Calculations on Hf4Co7Ge6 in Im-3m (-1.5% biaxial strain in the (110) plane) with GGA-PBE (remark: doubtful) yield a strain along the (110) plane normal of 1.001 %. With GGA-PBE, we obtain for wurtzite-derived zinc silicon nitride an orientationally averaged effective hole mass (harmonic average) of 1.186 m_e. With GGA-PBEsol, we obtain for Ta2Cl in C2/m a DOS near EF (about ±0.2 eV) of 0.618 states/eV per atom and an average electron speed at the Fermi level of 4.337 10⁵ m/s. Calculations on rock salt iron(II) oxide (+2.4% biaxial strain in the (111) plane) with WC yield an atomic volume of 9.7 A^3/atom. In the lab, unstrained FeO (Fm-3m) shows a volume of 10.12 Å³/atom (298 K, diffraction). Calculations on Pb2CdSeTe2 in I4mm (+3% biaxial strain in the (001) plane) with r2SCAN meta-GGA yield a lattice constant a of 4.589 Å, a c lattice constant of 18.49 Å, a calculated density of 7.343 g cm⁻³, an avg. NN distance rNN of 2.962 Å, a shortest Cd–neighbor distance in the first coordination shell of 2.774 Å and a distance from cadmium to the furthest atom in its first coordination sphere of 3.248 Å. Calculations on Sc2CuSnN4 in P-6m2 with LAK yield a DOS near EF (about ±0.2 eV) of 0.386 states/eV per atom. With HSE06@PBE, we obtain for GeSiO4 in P321 a computed band-gap energy of 5.86 eV. Calculations on W3MoSe5Te3 in P3m1 (+4.5% shear strain between [11-20] and [0001]) with DFT-LDA yield a computed band-gap energy of 0.60 eV. Calculations on SnSi4C5 in Imm2 (+1% biaxial strain in the (001) plane, other dimensions held) with HSE06@PBE yield a computed min. direct gap of 1.844 eV. Calculations on MoCo2B3 in Pmc21 with GGA-PBE yield an atomic volume of 9.4 A^3/atom. With r2SCAN meta-GGA, we obtain for NaLiBa2Pd2H6 in P-3m1 a heat of formation of -0.51 eV/atom. Calculations on HfSiGe2O8 in P-1 with MACE-MPA-0 (machine-learned potential) yield an atomic volume of 9.9 A^3/atom. Calculations on α-quartz SiO2 in P3221 with r2SCAN meta-GGA yield a computed band-gap energy of 6.59 eV. When SiO2 (P3221) is measured, the band gap is 9.0 eV (quartz, approximate). With GGA-PBE, we obtain for a two-dimensional (2D) nanosheet of ZrSnSe3Te (-1.5% biaxial strain in its plane) a computed band-gap energy of 0.00 eV. With GGA-PBEsol, we obtain for Ta3V2N5 in Amm2 a heat of formation of -1.32 eV/atom. With GGA-PBE, we obtain for Ta3Mo3N4 in P4mm (-0.5% uniaxial strain along [110]) a mean strain normal to the load axis of 0.112 %. Calculations on L12 Ni3Fe (+0.5% uniaxial strain along [001]) with GGA-PBE yield a net spin moment of 1.17 μB/atom. Measurements on unstrained Fe0.25Ni0.75 (Pm-3m) find a saturation moment per atom of 1.22 μB (single crystal, 300 K, atomically ordered, volume magnetization). Calculations on a two-dimensional (2D) nanosheet of lead(II) oxide (PbO) (+2.4% uniaxial strain in its plane, at right angles to a shortest lattice vector) with GGA-PBEsol yield a computed band-gap energy of 2.71 eV. With GGA-PBEsol, we obtain for TaCo3 in R-3m (+1.5% uniaxial strain along [0001]) an atomic volume of 11.6 A^3/atom. In experiments on unstrained TaCo3 (R-3m), the volume is 12.21 Å³/atom (diffraction). Calculations on BaHfV2O7 in Imma with HSE06 hybrid DFT yield a computed band-gap energy of 0.00 eV. Calculations on KCr4Sb12 in Im-3 with GGA-PBE yield a net spin moment of 0.65 μB/atom. Calculations on ScCu2InO4 in C2/m (-3% biaxial strain in the (010) plane) with SevenNet-l3i5 (machine-learned potential) yield an energy relative to the unstrained structure of 21.13 meV/atom and a direction-averaged in-plane stress σip (positive for tension) of -8.412 GPa. With GGA-PBE, we obtain for HfVS4 in C2/m (spins alternating (010) planes) a computed band-gap energy of 0.00 eV. Calculations on ZrHfSiO6 in P2 with DFT-LDA yield an electron effective mass m* of 0.58 m_e. With MACE-MPA-0 (machine-learned potential), we obtain for PbFeZr2O6 in P4/mmm a frequency of the lowest Γ-point optical mode (negative values denote imaginary frequencies) of -228.1 cm-1. Calculations on Ag5CuSn2 in Pmm2 with r2SCAN meta-GGA yield a distance from copper to the furthest atom in its first coordination sphere of 3.018 Å. Calculations on MoSbI in P-6m2 with rev-vdW-DF2 yield an atomic volume of 24.2 A^3/atom. With EAM (force field), we obtain for Fe3Co4PtNi4 in Pmm2 an atomic volume of 11.3 A^3/atom. Calculations on InGaO3 in P63/mmc with vdW-DF2 yield an atomic volume of 12.9 A^3/atom. Experimentally, InGaO3 (P63/mmc) has a volume of 11.42 Å³/atom (diffraction). Calculations on Ba2TiPbO6 in Amm2 with LAK (remark: doubtful: it includes the strain energy of another functional's geometry) yield a heat of formation of -2.70 eV/atom. With GGA-PBE, we obtain for PdPtGeSi in Pm an atomic volume of 16.0 A^3/atom. Calculations on Pb2HfTiO6 in Pmm2 with SevenNet-l3i5 (machine-learned potential) yield a frequency of the lowest Γ-point optical mode (negative values denote imaginary frequencies) of -71.66 cm-1.